* chlorargyrite (silver monochloride): PET-OMat-S (machine-learned potential) V/N 22.0 Å³/atom; vs measured: volume 21.33 Å³/atom (diffraction)
* ε-Ag₃Sn (space group Pmmn), -1.6% biaxial strain in the (001) plane: PET-OMAD-S (machine-learned potential) V/N 17.9 Å³/atom; vs measured: unstrained Ag3Sn (Pmmn): volume 18.49 Å³/atom (diffraction)
* Au2Cu2In3Sn (space group Pmm2), +0.5% biaxial strain in the (001) plane: SevenNet-0 (machine-learned potential) V/N 20.2 Å³/atom
* 21R-SiC (space group R3m): GFN1-xTB (tight binding) V/N 11.3 Å³/atom; vs measured: SiC (P3m1): volume 10.34 Å³/atom (diffraction)
* ZrTiO4 (space group P4/nbm): PBE V/N 10.8 Å³/atom
* CuPt-ordered GaAlAs2 (space group R3m): LDA V/N 22.4 Å³/atom
* GdPt₄In (space group F4̄3m), +0.75% biaxial strain in the (001) plane: CHGNet 0.3.0 (machine-learned potential) V/N 18.9 Å³/atom
* NbMo (space group Cmmm): LDA V/N 15.9 Å³/atom
* ordered Al₀.₅Ga₀.₅N (space group P4/mmm), +0.5% uniaxial strain along [110]: PBE+D3 V/N 9.0 Å³/atom
* rutile GeO2 (space group P42/mnm): CHGNet 0.3.0 (machine-learned potential) V/N 9.7 Å³/atom; vs measured: volume 9.26 Å³/atom (diffraction)
* A15 Ti₃Ir, -2% biaxial strain in the (111) plane: r²SCAN V/N 15.5 Å³/atom; vs measured: unstrained Ti3Ir (Pm-3n): volume 15.64 Å³/atom (diffraction)
* ordered SnS₀.₅Se₀.₅ (space group R3̄m): LDA V/N 25.0 Å³/atom
* titanium(III) phosphide (space group Fm3̄m): AM05 V/N 14.9 Å³/atom
* ordered Ge₀.₂₅Si₀.₇₅ (space group P4̄m2): PBE V/N 21.3 Å³/atom
* BiSbS₃ (space group C2/m): LDA V/N 23.0 Å³/atom
* dicopper sulfide (space group Fm3̄m): PBE V/N 14.5 Å³/atom; vs measured: Cu2S (P43212): volume 15.02 Å³/atom (diffraction)
* Cs₃MgBr₅ (space group I4/mcm): LDA V/N 36.0 Å³/atom
* SiO2 (space group C2): PBE V/N 17.4 Å³/atom; vs measured: SiO2 (P3221): volume 13.03 Å³/atom (diffraction)
* Zr2Nb3C2N3 (space group I4mm), -1.5% biaxial strain in the (100) plane: r²SCAN V/N 11.5 Å³/atom
* MnFe₃ (space group P4/mmm): MEAM (force field) V/N 11.8 Å³/atom
* MnFe₂Ni₉ (space group P4/mmm): MEAM (force field) V/N 11.3 Å³/atom
* CeLaFe2Si2 (space group P4mm): PBEsol V/N 18.4 Å³/atom
* Ge₅Si₉ (space group R3m), -1.5% uniaxial strain along [0001]: Tersoff (force field) V/N 20.7 Å³/atom
* CuAuBrI (space group Pmm2), at 1.5 GPa: PET-OMAD-S (machine-learned potential) V/N 26.4 Å³/atom
* B2 PdZn: LDA V/N 13.3 Å³/atom; vs measured: PdZn (P4/mmm): volume 14.06 Å³/atom (diffraction)
* SrCaTi₂O₆ (space group Pmm2): PBE V/N 12.3 Å³/atom
* ordered Ba₀.₇₅Sr₀.₂₅ (space group P6₃/mmc): PET-MAD-S 1.6 (machine-learned potential) V/N 63.5 Å³/atom
* clinopyroxene NaTiSi₂O₆: PBE V/N 11.2 Å³/atom; vs measured: volume 10.91 Å³/atom (diffraction)
* Cd2SnMgO4 (space group Pmm2), -1.6% biaxial strain in the (001) plane: PET-MAD-S 1.6 (machine-learned potential) V/N 15.5 Å³/atom
* ordered W₀.₃₇₅Mo₀.₆₂₅N (space group P6̄m2): r²SCAN V/N 10.1 Å³/atom
* cubic perovskite calcium zirconium trioxide: PBE V/N 14.2 Å³/atom; vs measured: volume 12.99 Å³/atom (diffraction)
* elemental antimony (space group P6₃/mmc): PBE+D3(BJ) V/N 26.0 Å³/atom; vs measured: volume 25.11 Å³/atom (diffraction)